Computed values

compound & symmetry & system & functional & remark & net moment [μB per atom] & expt. \\
\hline
rhombohedral V2O3 & - & - & mBEEF & - & 0.8 & - \\
CaCo2O6 & P-31m, trigonal & +0.75% axial strain in the [11-20] direction & HSE12s & - & 0.4 & - \\
W2MnRu & Fm-3m, cubic & - & DFT (PBEsol) & - & 0.4 & - \\
FeCuC5N6O & I4mm & +2.4% biaxial strain in the (001) plane & DSH & - & 0.1 & - \\
Co3Si & Fm-3m & - & hybrid DFT (HSE06) & - & 1.1 & - \\
TaVIr2O8 & Immm & +0.5% biaxial strain in the (001) plane & DFT (r2SCAN) & - & 0.0 & - \\
TiMn2Ga & Fm-3m, cubic & (001) biaxial strain, ε = +1.2% & DFT (LDA) & doubtful & 0.7 & - \\
FeCo3Pd2 & P2/m & - & DFT (r2SCAN) & - & 1.6 & - \\
hexagonal FeTe & P63/mmc & - & DFT (r2SCAN) & - & 1.4 & - \\
PtCo2 & Cmcm & - & DFT (PBEsol) & - & 1.3 & - \\
Cd2Mn2SeTe3 & P3m1, trigonal & - & r²SCAN+rVV10 & not the ground state & 1.2 & - \\
CoPtNi2 & F222, orthorhombic & - & hybrid DFT (HSE06) & - & 1.1 & - \\
L10 MnPd & - & -2.25% axial strain in the [110] direction & DFT (LDA) & - & 0.0 & - \\
rhombohedral BiFeO3 & R3c & -1% uniaxial strain along [0001] & hybrid DFT (HSE06) & - & 0.0 & BiFeO3 (perovskite): saturation moment per atom = 0.01 μB (in a saturating field, 5 K, weak ferromagnetism of canted antiferromagnet, epitaxial film, SQUID magnetometry) \\
AgErTe2 & R-3m & - & PBEsol+SOC & - & 0.6 & - \\
MoCo & P4/mmm & on the lattice of MoIr & r²SCAN+rVV10 & - & 0.8 & - \\
CsLiMnTe2 & I-4m2, tetragonal & - & WC & not the ground state & 1.0 & - \\
Ba2RuAlO6 & Fm-3m & +1.5% shear strain between [110] and [001] & HSE12 & not the ground state & 0.3 & - \\
Cd4MnSe2Te3 & Imm2, orthorhombic & - & DFT (r2SCAN) & not the ground state & 0.5 & - \\
Co5Pt & Cmmm, orthorhombic & - & PBEsol+SOC & - & 1.5 & - \\
antiperovskite Mn4N & - & - & r²SCAN+SOC & - & 2.8 & saturation moment per atom = 0.23 μB (ε, extrapolated to 0 K) \\
Heusler MnRh2Si & - & - & DFT (r2SCAN) & - & 1.3 & - \\
Co7Au & Fm-3m, cubic & - & LDA (VWN) & - & 1.4 & - \\
hexagonal MnCoGe & P63/mmc & +3% uniaxial strain along [11-20] & DFT (LDA) & - & 1.0 & MnCoGe (hexagonal Ni2In-type, P63/mmc): saturation moment per atom = 0.9267 μB (literature measurement) \\
ScMnPt2 & I4/mmm & on the lattice of TiMnPt2 & AM05 & - & 1.0 & - \\
KCoO2 & P4/nmm, tetragonal & (001) biaxial strain, ε = +2% & DFT (r2SCAN) & not the ground state & 1.0 & - \\
BaMn2Bi2 & I4/mmm, tetragonal & at 0.5 GPa & DFT (r2SCAN) & - & 0.0 & - \\
Mn3Zn2Al & Cmmm & - & DFT (PBEsol) & - & 1.3 & - \\
MnGa4 & Im-3m, cubic & at 8 GPa & hybrid DFT (HSE06) & - & 0.0 & - \\
ScV3O6 & R3 & - & HISS & - & 0.6 & - \\
MgMn3SeTe3 & C2 & on the lattice of MgMn3STe3 & hybrid DFT (HSE06) & - & 0.0 & - \\
MoCo3 & Pm-3m & - & PBEsol+SOC & - & 0.1 & - \\